monoclinic CaTiSe2 [P2/c] by r²SCAN → largest atomic magnetic moment 1.28 μB, modulus of the electron spin polarization P(EF) 20 %
orthorhombic TiSnO2 [Cmc2_1] by r²SCAN+U+rVV10 (remark: the magnetic order is undecided) → largest atomic magnetic moment 0.26 μB, magnetic polarization J 0.01 T, modulus of the electron spin polarization P(EF) 10 %, magnetic energy difference ΔE = E_other − EFM (lowest-energy other order) 0.0 meV per magnetic atom
trigonal Co4CuC4 [P-3m1] by r²SCAN → largest atomic magnetic moment 1.95 μB, modulus of the electron spin polarization P(EF) 54 %
YNiTiS5 [P3] by r²SCAN+rVV10 → largest atomic magnetic moment 1.07 μB, magnetic polarization J 0.02 T, modulus of the electron spin polarization P(EF) 61 %
orthorhombic VMn2GeC [Cmcm] by r²SCAN → largest atomic magnetic moment 2.60 μB, magnetic polarization J 0.98 T, modulus of the electron spin polarization P(EF) 33 %, magnetic energy difference ΔE = E_other − EFM (lowest-energy other order) 5.5 meV per magnetic atom
hexagonal Ni2Mo3O8 [P6_3mc] by HSE06 → largest atomic magnetic moment 1.71 μB, magnetic polarization J 0.00 T, magnetic energy difference ΔE = E_other − EFM (lowest-energy other order) -266 meV per magnetic atom [experiment: ordered moment = 1.1 μB (hexagonal, polar honeycomb M2Mo3O8 type, single crystal, for Ni, 2 K, single-crystal neutron diffraction)]
Ru3O4 [P2/m] by r²SCAN → largest atomic magnetic moment 0.77 μB, magnetic polarization J 0.02 T, modulus of the electron spin polarization P(EF) 1 %
cubic Ti2VAl [Fm-3m] by r²SCAN → largest atomic magnetic moment 1.95 μB, magnetic polarization J 0.32 T, modulus of the electron spin polarization P(EF) 30 %, magnetic energy difference ΔE = E_other − EFM (lowest-energy other order) 146 meV per magnetic atom
Zr2CrMn2Pd13 [P-62m] by r²SCAN (remark: the magnetic order is undecided) → largest atomic magnetic moment 4.01 μB, magnetic polarization J 0.18 T, modulus of the electron spin polarization P(EF) 13 %, magnetic energy difference ΔE = E_other − EFM (lowest-energy other order) -347 meV per magnetic atom
orthorhombic Mn13Pd7Ga [Imm2] by r²SCAN → largest atomic magnetic moment 3.95 μB, magnetic polarization J 0.15 T, modulus of the electron spin polarization P(EF) 2 %, magnetic energy difference ΔE = E_other − EFM (lowest-energy other order) -250 meV per magnetic atom
monoclinic Ag2Cu2O2(SeO3) [P2_1/m] by r²SCAN+rVV10 → largest atomic magnetic moment 0.54 μB, magnetic polarization J 0.00 T, magnetic energy difference ΔE = E_other − EFM (lowest-energy other order) -117 meV per magnetic atom
monoclinic MnFe3O2(PO4)2 [P2_1/c] by r²SCAN+U → largest atomic magnetic moment 4.19 μB, magnetic polarization J 0.00 T, magnetic energy difference ΔE = E_other − EFM (lowest-energy other order) -96 meV per magnetic atom
hexagonal V2AlAs3 [P6_3/mmc] by r²SCAN+rVV10 → largest atomic magnetic moment 1.70 μB, magnetic polarization J 0.00 T, modulus of the electron spin polarization P(EF) 0.00 %, magnetic energy difference ΔE = E_other − EFM (lowest-energy other order) -112 meV per magnetic atom
Ni2SiO4 [Fd-3m] by r²SCAN+U → largest atomic magnetic moment 1.70 μB, magnetic polarization J 0.00 T, magnetic energy difference ΔE = E_other − EFM (lowest-energy other order) -2 meV per magnetic atom [experiment: Ni2SiO4 (Pnma): ordered moment = 2.03 μB (for Ni, 2 K, neutron powder diffraction)]
tetragonal YCo2 [I4_1/amd] by r²SCAN → largest atomic magnetic moment 1.50 μB, magnetic polarization J 0.50 T, modulus of the electron spin polarization P(EF) 38 %, magnetic energy difference ΔE = E_other − EFM (lowest-energy other order) 25.9 meV per magnetic atom [experiment: YCo2 (amorphous): saturation moment per atom = 1.07 μB (per Co atom, extrapolated to 0 K)]
tetragonal Mn2CoB2 [P4/mbm] by r²SCAN → largest atomic magnetic moment 2.78 μB, magnetic polarization J 1.78 T, modulus of the electron spin polarization P(EF) 47 %, magnetic energy difference ΔE = E_other − EFM (lowest-energy other order) 95 meV per magnetic atom
rhombohedral VN [R-3m] by r²SCAN → largest atomic magnetic moment 1.09 μB, magnetic polarization J 0.00 T, modulus of the electron spin polarization P(EF) 0.00 %, magnetic energy difference ΔE = E_other − EFM (lowest-energy other order) -83 meV per magnetic atom
MoAl4C3 [P63/mmc] by r²SCAN (remark: the magnetic order is undecided) → largest atomic magnetic moment 0.25 μB, magnetic polarization J 0.07 T, modulus of the electron spin polarization P(EF) 65 %, magnetic energy difference ΔE = E_other − EFM (lowest-energy other order) 0.0 meV per magnetic atom
tetragonal TiMo2In [P4_2/mmc] by r²SCAN → largest atomic magnetic moment 0.31 μB, magnetic polarization J 0.00 T, modulus of the electron spin polarization P(EF) 0.00 %, magnetic energy difference ΔE = E_other − EFM (lowest-energy other order) -5 meV per magnetic atom
monoclinic SrLa2CoO6 [P2_1/c] by r²SCAN+U (remark: the magnetic order is undecided) → largest atomic magnetic moment 1.07 μB, magnetic polarization J 0.08 T, magnetic energy difference ΔE = E_other − EFM (lowest-energy other order) 0.0 meV per magnetic atom
rhombohedral CaTi5Ag [R3m] by r²SCAN (remark: the magnetic order is undecided) → largest atomic magnetic moment 1.27 μB, magnetic polarization J 0.26 T, modulus of the electron spin polarization P(EF) 30 %
monoclinic FrFe2Cl7 [C2/c] by r²SCAN+U → largest atomic magnetic moment 3.88 μB, magnetic polarization J 0.00 T, magnetic energy difference ΔE = E_other − EFM (lowest-energy other order) -31 meV per magnetic atom
tetragonal MnGe2 [I4/mcm] by r²SCAN → largest atomic magnetic moment 2.69 μB, magnetic polarization J 0.00 T, modulus of the electron spin polarization P(EF) 0.00 %, magnetic energy difference ΔE = E_other − EFM (lowest-energy other order) -18 meV per magnetic atom
monoclinic SrCu2F6 [C2/c] by r²SCAN (remark: the magnetic order is undecided) → largest atomic magnetic moment 0.76 μB, magnetic polarization J 0.02 T, magnetic energy difference ΔE = E_other − EFM (lowest-energy other order) -14 meV per magnetic atom